DFT results

According to r²SCAN+U, Ga2O3 (Ia-3) has a formation enthalpy of -2.14 eV/atom. In experiments on Ga2O3 (C2/m), the formation enthalpy is -1083.5 kJ/mol, or -2.2459 eV/atom (298 K). At the r²SCAN+rVV10 level, BiCu$_{4}$O$_{3}$ (P$\bar{1}$) shows a mean atomic volume of 13.3 A^3/atom. According to DFT-r2SCAN, ZnSc2GaZrN5 (P3m1) has a formation enthalpy of -1.45 eV/atom. According to DFT-r2SCAN, the (011) surface of KTcO(AsO$_{4}$) (Pna2$_{1}$) (remark: may be polar) has a surface energy σ of 0.75 J m-2. According to DFT-r2SCAN, YFeCoB$_{2}$ (I$\bar{4}$m2) has a G-modulus of 102 GPa and a Young's modulus E of 249 GPa. According to r²SCAN+rVV10, BiGa$_{3}$O$_{6}$ (Pnma) has a formation enthalpy of -1.90 eV/atom. At the r²SCAN+U level, rhombohedral MnNiO6Ti2 (R3) shows a mean atomic volume of 10.5 A^3/atom. According to r²SCAN+U+rVV10, BaMnSc$_{2}$S$_{5}$ (Cmcm) has a formation enthalpy of -2.05 eV/atom. According to DFT-r2SCAN, the (211) surface of Tb$_{2}$CdGe$_{2}$ (P4/mbm) has a work function φ of 3.69 eV. At the DFT-r2SCAN level, MgHfCu$_{4}$ (F$\bar{4}$3m) shows a theoretical density of 8.96 g/cm³, a signed distance to the hull of all other phases (positive above) of 8 meV per atom, a cohesive energy (E$_{coh}$) of 4.09 eV/atom and a total density of states (TDOS) at E$_{F}$ of 0.28 per eV per atom. According to DFT-r2SCAN, the (10-14) surface of SrCdInBi2 (R-3m) has a surface energy σ of 0.40 J m-2. According to r²SCAN+rVV10, Ag$_{5}$TiS$_{4}$ (P$\bar{1}$) (remark: the magnetic order is undecided) has a magnetic moment of 0.05 μ_B/atom. At the PBEsol+DMFT at 600 K with a fixed double counting, paramagnetic level, Ni$_{2}$Pd$_{3}$Au (P4mm) shows a DMFT gap in the paramagnetic phase of 0.0 eV, a m*/m$_{DFT}$ from DMFT of 2.00, a linear specific-heat coefficient γ (DMFT, per f.u.) of 64.8 mJ/(mol K²), a largest equal-time local moment along one axis in DMFT of 1.08 μ_B and a largest long-lived local moment along one axis in paramagnetic DMFT of 0.50 μ_B. According to r²SCAN+U, Y2TiVO6 (P21/c) has a largest site-resolved magnetic moment of 2.09 μ_B, a magnetization of 0.00 T and an energy of the lowest non-ferromagnetic order relative to the ferromagnetic state of -2 meV per magnetic atom. According to r²SCAN+rVV10, Ag$_{3}$As$_{2}$ (P3) has a theoretical density of 8.20 g/cm³, a signed distance to the hull of all other phases (positive above) of 44 meV per atom, a cohesive energy (E$_{coh}$) of 3.08 eV/atom and a total density of states (TDOS) at E$_{F}$ of 0.24 per eV per atom. According to PBEsol+DMFT at 600 K with a fixed double counting, Ti$_{2}$Mn$_{3}$Si (P6$_{3}$/mmc) (double counting: fixed, bands: pbesol, kelvin: 600) has a minimum of the magnetic-ion character at the VBM and at the CBM (DMFT, 0 if gapless or if the gap is set by a wide band) of 0.00 %. At the DFT-r2SCAN level, MgB$_{2}$C$_{4}$ (C2/c) shows a formation enthalpy of -0.12 eV/atom. At the DFT-r2SCAN level, Ba$_{2}$GaSe$_{3}$ (Cmce) shows a formation enthalpy of -1.76 eV/atom. According to DFT-r2SCAN, the (110) surface of CaIn (Pm-3m) has a work function φ of 3.17 eV. According to DFT-r2SCAN, HfRh (Cmcm) (no spin) has a mean atomic volume of 17.5 A^3/atom. In experiments on HfRh (Pm-3m), the volume is 16.80 Å³/atom (diffraction). At the r²SCAN+rVV10 level, Li8TeCl6 (Fm-3m) shows a formation enthalpy of -1.74 eV/atom. According to DFT-r2SCAN, W$_{9}$Si (P4/mmm) has a theoretical density of 18.00 g/cm³, a signed distance to the hull of all other phases (positive above) of 1 meV per atom, a cohesive energy (E$_{coh}$) of 7.68 eV/atom and a total density of states (TDOS) at E$_{F}$ of 0.34 per eV per atom. At the DFT-r2SCAN level, FePd2Cu (P4/mmm) shows a bulk modulus B of 178 GPa. According to DFT-HSE06, W$_{5}$O$_{12}$ (P2$_{1}$3) has a calculated min. direct gap of 1.50 eV, a theoretical density of 5.71 g/cm³ and a signed distance to the hull of all other phases (positive above) of 126 meV per atom.